LAK predicts that the wurtzite magnesium telluride (101̄0) surface [P6₃mc] (15.8 Å film) (remark: doubtful: it includes the strain energy of another functional's geometry) has a γ_surf of 0.38 J m-2.
PET-OMAD-S (machine-learned potential) predicts that TaNbN2 [Imm2] has a formation enthalpy of -1.36 eV atom⁻¹.
DFT-PBE gives the HfMoP₂ (010) surface [Imm2] (5.1 Å film) an average DOS within approximately ±0.2 eV of the Fermi level of 0.702 states/eV per atom.
optB88-vdW gives the (11-20) surface of rhombohedral BiAlO3 [R3c] (10.7 Å film) an ionization energy of 6.10 eV.
DFT-PBEsol gives a slab model of the (100) surface of HfZrSi₂ (about 11 Å thick (on the ordered crystal's own axes), with Ti for the outermost Zr) an average DOS within approximately ±0.2 eV of the Fermi level of 0.590 states/eV per atom.
DFT-r2SCAN predicts that the (010) surface of Ag2O3 [Fdd2] (12.9 Å film) has an ionization energy of 6.80 eV.
GLLB-SC predicts that Sb2SeTe2 [R3m] has a calculated E_g^dir of 0.355 eV. As measured, Sb2SeTe2 (alloy, R-3m) has a band gap of 0.38 eV (4.2 K, infrared transmission).
DFT-PBEsol predicts that LaPd2P2 [Fmmm] has an average DOS within approximately ±0.4 eV of the Fermi level of 0.323 states/eV per atom.